At the GFN1-xTB (tight binding) level, Si5Ge3 (P-43m, #215) (remark: doubtful: the gap is so narrow that the bands may be inverted) shows a m_e* of 0.32 m_e.
According to GGA-PBE, Ga3PAs2 (P3m1) (+1.5% shear strain between [0001] and [1-100]) has a m_e* of 0.04 m_e.
At the LAK level, Sr2BiNbO6 (P4/mmm, #123) (remark: doubtful) shows a m_e* of 2.20 m_e.
According to rSCAN, ScAlNb2O8 (Cm, #8) has a m_e* of 1.15 m_e.
At the LAK level, beryllium selenate (I-4, #82) (constrained to the BeSO4 lattice) shows a m_e* of 0.64 m_e.
At the PBE+D3 level, Sn3S5Se (P3m1) (-1% uniaxial strain along [11-20]) shows a m_e* of 0.38 m_e.
According to PBEsol+D3, RbSn2N3O12 (R-3, #148) has a m_e* of 1.09 m_e.
At the r²SCAN level, Zn4Sn2SiGeO12 (R3, #146) shows a m_e* of 0.25 m_e.
At the GGA-PBE level, MgGeO2 (P3m1) shows a m_e* of 0.67 m_e.
Measurements on GaP (F-43m) find an electron mass of 0.35 m_e (zincblende, X minimum). At the PBEsol+SOC level, gallium monophosphide (remark: doubtful) shows a m_e* of 0.31 m_e.
At the rSCAN level, TaNbO5 (Cm, #8) shows a m_e* of 0.58 m_e.
At the GGA-PBEsol level, In2GaAlO6 (R3, #146) shows a m_e* of 0.22 m_e.
At the AM05 level, Ba2ZrPbO6 (P4/mmm) (remark: doubtful: the gap is so narrow that the bands may be inverted) shows a m_e* of 0.18 m_e.
When unstrained ZnS (hexagonal (C6v)) is measured, the electron mass is 0.28 m_e (single crystal). According to r²SCAN, 8H-zinc monosulfide ((0001)-plane biaxial strain: -1.6%) has a m_e* of 0.20 m_e.
At the DFT-LDA level, Ca3GeS (Pnma, #62) shows a m_e* of 1.08 m_e.
At the DFT-LDA level, CdMgV2O7 (C2, #5) (remark: doubtful) shows a m_e* of 2.30 m_e.
At the rev-vdW-DF2 level, SrZrO3 (Pnma) (-1.5% uniaxial strain along [010]) shows a m_e* of 0.66 m_e.
At the SCAN level, Ge4SSeTe2 (Pm, #6) shows a m_e* of 0.34 m_e.
At the r²SCAN level, PbHgS2 (P3m1) shows a m_e* of 0.20 m_e.
According to r²SCAN, sodium tetrafluoroantimonate(III) (R-3m, #166) (remark: doubtful) has a m_e* of 1.46 m_e.
According to GGA-PBEsol, LaSbSc2O6 (R32, #155) has a m_e* of 0.45 m_e.
In experiments on SrTiO3 (Pm-3m), the electron mass is 1.5 mₑ (a cyclotron mass, at a low temperature, by quantum oscillations, on electron-doped single crystals). According to GGA-PBE, cubic strontium titanium trioxide (Pm-3m, #221) (uniaxial strain ε = -1.5% along [111]) has a m_e* of 0.56 m_e.
According to revPBE, PbCu2O2 (I41/amd) has a m_e* of 0.37 m_e.
According to DFT-LDA, PbZnSeTe (R3m, #160) has a m_e* of 0.40 m_e.
According to GGA-PBE, WMo3Te8 (Imm2, #44) (uniaxial strain ε = -0.5% along [100]) (remark: doubtful) has a m_e* of 0.48 m_e.
At the GGA-PBEsol level, Ga5P3As2 (Imm2) shows a m_e* of 0.08 m_e.
According to GGA-PBEsol, Ge3Si (C2/m, #12) (remark: doubtful: the gap is so narrow that the bands may be inverted) has a m_e* of 0.10 m_e.
At the GGA-PBE level, Cu2AlGaO4 (P-3m1, #164) (-3% (0001) biaxial strain, out-of-plane dimension fixed) shows a m_e* of 0.54 m_e.
At the LAK level, Li8HfO6 (R-3) (at 2.5 GPa) shows a m_e* of 1.58 m_e.
According to DFT-LDA, In3I2Br (P-6m2, #187) has a m_e* of 0.34 m_e.
At the PBEsol+U level, TiSiO4 (Cmmm) shows a m_e* of 0.87 m_e.
At the GGA-PBEsol level, thortveitite (scandium pyrosilicate) (C2/m, #12) (remark: doubtful: the differences between the cells may be largely numerical noise or rounding) shows a m_e* of 1.97 m_e.